According to optPBE-vdW, Pt8Ag (I4/mmm, tetragonal) has a density of states within about 0.2 eV of the Fermi energy of 1.253 states/eV per atom. At the DFT-LDA level, GaS (gallium(II) sulfide) (R-3m, rhombohedral) (under uniaxial strain of +1.2% in the [11-20] direction) (remark: doubtful) shows an average electron effective mass of 0.33 m₀. At the DFT (PBEsol) level, CuAl6 (I4/mmm) (-1.5% biaxial strain in the (001) plane) shows a density of states within about 0.2 eV of the Fermi energy of 0.364 states/eV per atom, a ΔE vs. the undeformed cell of 2.723 meV atom⁻¹ and a direction-averaged in-plane stress σ_ip (positive for tension) of -2.032 GPa. According to EAM (force field), FeCoNi3 (Imm2, orthorhombic) (remark: without LO-TO splitting) has a highest-frequency Γ mode without LO–TO splitting of 298 cm-1. At the WC level, Cs2PbCl4 (C2/m) (remark: doubtful) shows an average electron effective mass of 0.79 m₀. According to DFT-LDA, PbCdTe2 (C2/m, monoclinic) (remark: doubtful: it includes the strain energy of another functional's geometry) has a heat of formation of -0.29 eV per atom. At the r2SCAN meta-GGA level, Mo3Ru4Co (Cmm2) shows a lattice constant a of 5.385 Å, a unit-cell parameter b of 7.615 Å, a unit-cell edge length c of 5.449 Å, a density ρ of 11.16 g/cm^3 and an average nearest-neighbor distance of 2.602 Å. At the HSE06 hybrid DFT level, ScTiRu (P-62m, hexagonal) (remark: doubtful: it includes the strain energy of another functional's geometry) shows a heat of formation of -0.47 eV per atom. At the DFT (PBEsol) level, Ag2HfSe3 (C2/m, monoclinic) (pressure: 1 GPa) shows a volume of 22.1 A^3/atom. At the PET-OMat-S (machine-learned potential) level, CrNbZn4 (F-43m, cubic) shows an isotropic shear modulus μ (Hill approximation) of 71.55 GPa, a VRH-averaged elastic modulus E of 173.6 GPa, a stiffness matrix element C11 of 200.6 GPa, a stiffness matrix element C12 of 50.86 GPa, a stiffness matrix element C44 of 69.41 GPa and a Hill-averaged Poisson ratio of 0.213. At the HSE06 hybrid DFT level, NbMoTe4 (Amm2, orthorhombic) shows a density of states within about 0.2 eV of the Fermi energy of 0.377 states/eV per atom. According to HSE06 hybrid DFT, Na3TaS4 (sodium tetrathiotantalate) (I-42m, tetragonal) has a volume of 28.4 A^3/atom. At the DFT-LDA level, W4CoRhAl6 (P-3m1, trigonal) (remark: doubtful: it includes the strain energy of another functional's geometry) shows a heat of formation of -0.30 eV per atom. According to HSE06 hybrid DFT, CoSnO3 (cobalt metastannate) (R-3, rhombohedral) (under uniaxial strain of -2% in the [0001] direction) has a mean transverse normal strain of 0.449 %. According to r2SCAN+D3(BJ), CdAl2SnO6 (P-3m1, trigonal) has a heat of formation of -2.30 eV per atom. According to r2SCAN meta-GGA, NpN2 (Fm-3m, cubic) has a bulk elastic modulus of 236 GPa. At the r2SCAN meta-GGA level, Mg3MoN4 (Pmn21, orthorhombic) ((010) biaxial strain, ε = -0.75%) (remark: doubtful) shows an average electron effective mass of 2.20 m₀. At the MACE-MPA-0 (machine-learned potential) level, In4SiO8 (C2/m, monoclinic) shows an isotropic shear modulus μ (Hill approximation) of 39.71 GPa, a VRH-averaged elastic modulus E of 104.8 GPa, a Hill-averaged Poisson ratio of 0.319, a longitudinal sound speed in the polycrystalline material of 5.094 km s⁻¹, an aggregate shear-wave velocity V_S of 2.625 km s⁻¹ and a Θ_D (elastic) of 366.3 K. According to EAM (force field), CoPt2Cu (P4/mmm, tetragonal) (remark: without LO-TO splitting) has a highest-frequency Γ mode without LO–TO splitting of 245 cm-1. At the r2SCAN meta-GGA level, BaCu (Pnma, orthorhombic) (remark: doubtful: it includes the strain energy of another functional's geometry) shows a heat of formation of 0.02 eV per atom. Experiment gives MnB (Pnma) a volume of 8.59 Å³/atom (300 K, diffraction). At the HSE06 hybrid DFT level, MnB (manganese monoboride) (I41/amd, tetragonal) (remark: doubtful) shows a volume of 8.8 A^3/atom. At the LC-ωPBE level, Ga2Al2PAs3 (P3m1, trigonal) (uniaxial [0001] strain of +2%, laterally clamped) shows a theoretical E_g (direct) of 6.684 eV, a ΔE vs. the undeformed cell of 4.800 meV atom⁻¹ and a uniaxial stress (tension positive) of 3.835 GPa. At the PET-MAD-S 1.6+D3(BJ) (machine-learned potential) level, La2GeCl2 (R-3m) (+2.4% biaxial strain in the (0001) plane, other dimensions held) shows a ΔE vs. the undeformed cell of 9.675 meV atom⁻¹ and a direction-averaged in-plane stress σ_ip (positive for tension) of 2.022 GPa. According to PET-OMat-S+D3(BJ) (machine-learned potential), Au2N4TeSe (P-1, triclinic) (P-1 chemical order, 100% hetero-pairs) (remark: doubtful: it relaxed to a cell whose proportions differ from the given one's by over 8%) has an isotropic shear modulus μ (Hill approximation) of 4.31 GPa, a VRH-averaged elastic modulus E of 11.02 GPa, a highest phonon frequency at q = 0 for the cell used in the calculation of 2422 cm-1, a relative energy vs. P1 ordering of 3.333 meV atom⁻¹ and a Hill-averaged Poisson ratio of 0.278.